According to r²SCAN, a (100) slab of tetragonal ZrMnPt$_2$ [I4/mmm] (10.0 Å slab) has a N(E) within ~0.2 eV of E$_F$ of 0.643 states/eV per atom, a degree of spin polarisation around E$_F$ of -12.99 % and a largest on-site spin moment of 4.560 Bohr magnetons.
According to GGA-PBEsol, a (110) slab of tetragonal TaWSi$_4$ [P4/mmm] (4.6 Å slab) has a work function φ of 4.51 eV.
According to SevenNet-0 (machine-learned potential), Ti on the Zr site (8-fold site) in hexagonal Zr$_5$Ga$_3$ [P6$_3$/mcm] (1/20 substitution) has a ΔE$_{sub}$ of -0.07 eV.
At the MACE-MPA-0 (machine-learned potential) level, monoclinic Al$_2$V$_2$O$_7$ [C2/c] shows an average volume per atom of 11.8 Å³ per atom.
At the Stillinger-Weber (force field) level, rhombohedral HgZn$_4$S$_2$Te$_3$ [R3m] shows a G$_{Hill}$ of 27.94 GPa, an aggregate Young's modulus Y (VRH) of 75.09 GPa, an elastic stiffness constant C$_{11}$ of 134.5 GPa, an elastic stiffness constant C$_{12}$ of 69.60 GPa, an elastic stiffness constant C$_{13}$ of 53.27 GPa and an elastic stiffness constant C$_{33}$ of 108.0 GPa.
At the r2SCAN+D3(BJ)-ATM level, a (11$\bar{2}$0) slab of trigonal Mg$_2$CdZnSe$_4$ [P3m1] (8.3 Å slab) shows an E$_{vac}$ − E$_{CBM}$ of 3.57 eV.
According to GGA-PBEsol, trigonal PdNiAuIn$_2$ [P3m1] has an average volume per atom of 17.7 Å³ per atom.
At the GGA-PBEsol level, a (110) slab of cubic ScAuZnIn [F$\bar{4}$3m] (11.7 Å slab) shows a N(E) within ~0.2 eV of E$_F$ of 0.436 states/eV per atom.
According to TM, MnFeNiGa [F-43m] has a magnetic moment per atom of 1.00 μB/atom. Measurements on MnFeNiGa (F-43m) find a saturation moment per atom of 0.8625 μB (5 K, SQUID magnetometry).
At the r²SCAN level, a (110) slab of tetragonal TiAuAl [I4mm] (6.2 Å slab) shows a N(E) within ~0.2 eV of E$_F$ of 0.810 states/eV per atom.
According to r²SCAN, tetragonal Zr$_2$PtGa$_2$ [P4/mbm] has a lattice parameter along the a axis of 6.513 Å and a unit cell dimension c of 4.201 Å.
According to HSE, a (110) slab of tetragonal MoNi$_2$Zn [P4/mmm] (5.6 Å slab) (remark: doubtful) has a N(E) within ~0.2 eV of E$_F$ of 0.655 states/eV per atom.
According to GGA-PBEsol, Fe substituting for Co in CoIrF6 [R-3] (1 in 4) has a N(E) within ~0.4 eV of E$_F$ of 0.731 states/eV per atom, a degree of spin polarisation around E$_F$ of -50.72 %, a net spin magnetisation per cell of 16.99 Bohr magnetons and a largest on-site spin moment of 3.833 Bohr magnetons.
According to r2SCAN+rVV10, monoclinic ScIn$_2$AlO$_6$ [C2/m] has a computed widest band gap in the vicinity of the Fermi level of 2.215 eV and a computed HOMO-LUMO gap of 2.215 eV.
According to HSE, a (100) slab of orthorhombic AIS [Pmn2$_1$] (4.1 Å slab) has an E$_{vac}$ − E$_{CBM}$ of 3.58 eV.
At the r2SCAN+rVV10 level, cubic Mn$_4$GeS$_8$ [F$\bar{4}$3m] (remark: doubtful: it includes the strain energy of another functional's geometry) shows a formation energy from the elements of -0.82 eV per atom.